Calculated properties

trigonal Ti4MoCAs4 [P3m1, #156] by DFT (PBEsol) → theoretical density 6.664 g/cc, mean nearest-neighbour distance 2.467 Å, lattice constant a 3.174 Å, c-axis length 17.11 Å, average first-shell bond length around the Ti site 2.546 Å
TaMoN [P3m1], on the lattice of HfMoN by DFT (PBEsol) → bulk resistivity × MFP, c direction 6.792 10⁻¹⁶ Ω m²
monoclinic SnSi3CGe3 [Cm, #8], [010] axis strained uniaxially by +0.75% by GFN1-xTB (tight binding) → mean atomic volume 20 Å³ per atom
cubic LiCuTi4S8 [F-43m, #216] by DFT (PBE) → lattice constant a 10.09 Å, theoretical density 3.352 g/cc, mean nearest-neighbour distance 2.341 Å
orthorhombic MnFePtNi [Pmmm, #47] by SevenNet-l3i5 (machine-learned potential) → lowest ω_opt(Γ) (< 0 if imaginary) 69.65 1/cm
orthorhombic HfSi2O6 [C222, #21] by DFT (PBE) → me* 0.58 m_e
monoclinic TaNb3As2N2 [Cm, #8] by DFT (PBEsol) → mean atomic volume 14 Å³ per atom
orthorhombic HAuO2 [Pnma, #62], at a pressure of 10 GPa by DFT (PBE) → ΔH relative to Pmn21 -95.57 meV/atom
face-centered cubic cobalt by DFT (PBE) → electronic DOS in a window of about ±0.2 eV centered on the Fermi energy 1.163 states/eV per atom, average electron speed at the Fermi level 3.775 10⁵ m/s, electron spin polarization in an energy window around EF -73.83 %, VRH shear modulus G 103.0 GPa, E_Hill 264.7 GPa, elastic stiffness c11 289.2 GPa; vs observed: Young's modulus = 199.7 GPa (β (fcc), 298 K), C11 = 225 GPa (298 K); Co (P63/mmc): shear modulus = 77.47 GPa (averaged experimental value referred to 0 K)
Cu4ICl3 [P-43m] by optB88-vdW → calculated Eg 0.6 eV
monoclinic Na3BN2 [P21/c, #14], +1.6% equibiaxial strain in (100), other strain components zero by DFT (PBEsol) → me* 0.45 m_e
YNi2P2 [I4/mmm] by vdW-DF → electronic DOS in a window of about ±0.2 eV centered on the Fermi energy 0.335 states/eV per atom
trigonal Cu2ZnSnO4 [P-3m1, #164], (0001)-plane biaxial strain: +2.25% by SevenNet-0 (machine-learned potential) → mean atomic volume 14 Å³ per atom
ordered AlSe0.5S0.5, 2D form by DFT (r2SCAN) → ionization energy 6.2 eV
cubic MnRhPdSn [F-43m, #216], at a pressure of 15 GPa by WC → net magnetic moment μ 1.0 μB per atom
rhombohedral TaCu [R-3m, #166] by DFT (PBE) → formation enthalpy 0.3 eV/atom
MoSnS3Se [P3m1] by rVV10 → VRH shear modulus G 23.56 GPa, E_Hill 59.36 GPa, elastic stiffness c11 125.7 GPa, elastic stiffness c12 32.74 GPa, elastic stiffness c13 15.79 GPa, elastic stiffness c33 43.98 GPa
trigonal YCoTeO6 [P-31c, #163] by PBE+U → net magnetic moment μ 0.0 μB per atom
NaBiS2 [I41/amd], +2% biaxial strain in the (001) plane, other dimensions held by LAK → calculated Eg^dir 1.460 eV; vs observed: NaBiS2 (alloy, Fm-3m): band gap = 1.4 eV (nanostructure, optical absorption)
GeSi7 [Cm] by DFT (PBEsol) → mean atomic volume 20 Å³ per atom
Mg2Cd2Se3Te [P3m1], +3.6% biaxial strain in the (0001) plane, other dimensions held by SevenNet-0+D3(BJ) (machine-learned potential) → energy difference ΔE with respect to the unstrained lattice 22.22 meV/atom, average in-plane stress (σxx + σyy)/2 (tensile > 0) 3.148 GPa
hexagonal SbVSe4 [P-6m2, #187], (0001)-plane biaxial strain: +2% by PBE+D3(BJ) → net magnetic moment μ 0.2 μB per atom
rhombohedral B2NP [R3m, #160] by PET-OMat-S (machine-learned potential) → mean atomic volume 9 Å³ per atom
trigonal LiCAF (LiCaAlF6) [P-31m, #162] by DFT (PBEsol) → total energy with respect to the P-31c-ordered phase 325.6 meV/atom
nordenskiöldine (CaB2SnO6) by optB88-vdW → me* 0.73 m_e
c-boron phosphide by WC → hole conductivity effective mass (directional harmonic mean) 0.279 m_e
EuGe2-type barium disilicide by DFT (PBEsol) → mean atomic volume 25 Å³ per atom; vs observed: volume = 25.20 Å³/atom (diffraction)
InAlO3 [R32], -3% biaxial strain in the (0001) plane by DFT (PBEsol) → lattice constant a 5.037 Å, c-axis length 13.98 Å, theoretical density 6.154 g/cc, mean nearest-neighbour distance 1.952 Å, smallest first-neighbour distance of oxygen 1.899 Å, distance from O to its farthest first-shell neighbor 2.046 Å
rhombohedral LaBiFe2O6 [R3, #146], ferromagnetically ordered by DFT (r2SCAN) → largest local magnetic moment (spin contribution) 3.925 μ_B
monoclinic TiHfGe2Si2 [C2, #5] by PET-OMAD-S (machine-learned potential) → VRH shear modulus G 87.35 GPa, E_Hill 212.7 GPa
tetragonal ordered InP0.25As0.75 [I-42m, #121] by PW91 (remark: doubtful: it includes the strain energy of another functional's geometry) → total energy with respect to the P-4m2-ordered phase -0.936 meV/atom
Ba2BiTaO6 [I4/m], +2.4% uniaxial strain along [001], other dimensions held by DFT (r2SCAN) (remark: without LO-TO splitting) → top zone-centre optical mode 753 1/cm